With r2SCAN meta-GGA, we obtain for WGe2 (I4/mmm) (-2.4% biaxial strain in the (110) plane) a mean density of states in a window of roughly ±0.2 eV centred on E<sub>F</sub> of 0.160 states/eV per atom, a ⟨v<sub>F</sub>⟩ of 4.817 10⁵ m/s, an energy relative to the unstrained structure of 28.10 meV atom⁻¹ and a ⟨σ<sub>∥</sub>⟩ (tension positive) of -13.34 GPa.

With DD-r²SCANH, we obtain for Sr<sub>2</sub>MgTe<sub>3</sub> (P-3m1) (P-3m1 order with 33% unlike pairs) a theoretical E<sub>g</sub> of 2.77 eV.

Calculations on α-cristobalite germania (P4<sub>1</sub>2<sub>1</sub>2) with DFT (PBEsol) yield an average electron effective mass of 0.45 m₀.

Calculations on BaRhBiO<sub>6</sub> (P-31m) with MACE-MPA-0 (machine-learned potential) yield an E<sub>f</sub> of -1.41 eV atom⁻¹.

Calculations on Nb (niobium metal) (+0.8% biaxial strain in the (110) plane) with MACE-MPA-0 (machine-learned potential) yield an energy relative to the unstrained structure of 0.080 meV atom⁻¹ and a ⟨σ<sub>∥</sub>⟩ (tension positive) of 0.111 GPa.

With PBEsol+SOC, we obtain for Ag<sub>2</sub>FeCuP<sub>2</sub>O<sub>8</sub> (P-4) (+3% uniaxial strain along [001]) a largest atomic spin magnetic moment of 3.706 μB and a highest atom-resolved orbital moment m<sub>L</sub> in absolute value of 0.119 μB.

With r2SCAN meta-GGA, we obtain for Al<sub>4</sub>Ru<sub>2</sub>CoCu (Amm2) a mean density of states in a window of roughly ±0.2 eV centred on E<sub>F</sub> of 0.218 states/eV per atom, a DOS spin polarization near E<sub>F</sub> of 13.51 % and a largest atomic spin magnetic moment of 0.567 μB.

Calculations on Zn<sub>3</sub>S<sub>2</sub>Se (P6<sub>3</sub>mc) (at 4 GPa) with HSE06 hybrid DFT yield a theoretical E<sub>g</sub> of 3.06 eV.

Calculations on HfTi<sub>2</sub>Pt (Ama2) with MACE-MPA-0 (machine-learned potential) yield a B<sub>0</sub> of 163 GPa.

With HSE06 hybrid DFT, we obtain for Cs<sub>2</sub>CdTe<sub>2</sub> (Ibam) a theoretical minimum vertical band gap of 2.746 eV.

With r²SCAN+SOC, we obtain for Ca<sub>2</sub>Pt<sub>2</sub>GaSn<sub>3</sub> (Cm) (at 1 GPa) a mean density of states in a window of roughly ±0.2 eV centred on E<sub>F</sub> of 0.287 states/eV per atom.

With r2SCAN meta-GGA, we obtain for V2OH2F2 (C2/c) (+2.4% shear strain between [010] and [001]) a theoretical E<sub>g</sub> of 1.14 eV.

Calculations on Ta<sub>3</sub>CrAl<sub>2</sub>C<sub>2</sub> (P3m1) (+3% biaxial strain in the (0001) plane) with HSE06 hybrid DFT yield a mean density of states in a window of roughly ±0.2 eV centred on E<sub>F</sub> of 0.279 states/eV per atom, an energy relative to the unstrained structure of 25.75 meV atom⁻¹ and a ⟨σ<sub>∥</sub>⟩ (tension positive) of 8.707 GPa.

With DFT-LDA, we obtain for BaSrY<sub>2</sub>O<sub>5</sub> (P-1) (P-1 order with 100% unlike pairs) (remark: doubtful: it includes the strain energy of another functional's geometry) a configurational energy (Cm ordering taken as zero) of -3.768 meV atom⁻¹.

With DFT (PBEsol), we obtain for Mn<sub>3</sub>Ru<sub>3</sub>Pt<sub>2</sub>Ni<sub>2</sub> (P4mm) (on the lattice of Mn3Fe3Pt2Ni2) a mean NN distance of 2.498 Å and an average distance from the Ru site to its first coordination shell of 2.658 Å.

Calculations on Nb<sub>3</sub>MoC<sub>4</sub> (I4/mmm) with HSE06 hybrid DFT yield a B<sub>0</sub> of 340 GPa.

With PET-OMAD-S (machine-learned potential), we obtain for ScAuHg (P4/mmm) a mean atomic volume of 19.1 Å³/atom.

Calculations on NbMn<sub>2</sub>Te<sub>6</sub> (C2/m) (+0.8% biaxial strain in the (010) plane) with rVV10 yield a total magnetic moment per atom of 0.46 Bohr magnetons per atom.

Calculations on CuC<sub>2</sub>N<sub>3</sub> (copper(I) dicyanamide) (Pnma) with LC-ωPBE yield a theoretical E<sub>g</sub> of 9.30 eV.

Measurements on PbTe (rock salt, Fm-3m) find a band gap of 0.19 eV (4 K, earlier experiment). Calculations on PbTe (lead(II) telluride) (P6<sub>3</sub>/mmc) (started as wurtzite) with PBE0 yield a theoretical E<sub>g</sub> of 2.19 eV.

Calculations on Ti3Si4C7 (R3m) (+2.4% biaxial strain in the (0001) plane) with r2SCAN meta-GGA (remark: doubtful) yield an average electron effective mass of 0.85 m₀.

Calculations on FeI3 (C2/m) with r²SCAN+rVV10 yield a mean Fe-site bond distance (CN = 6) of 2.766 Å.

With r2SCAN meta-GGA, we obtain for Al<sub>3</sub>B<sub>4</sub>Sb<sub>5</sub>As<sub>2</sub> (Imm2) an E<sub>f</sub> of 0.18 eV atom⁻¹.

Calculations on IrGe (F-43m) with WC (remark: doubtful: it includes the strain energy of another functional's geometry) yield a structural energy difference relative to the Pnma form of 576.1 meV atom⁻¹.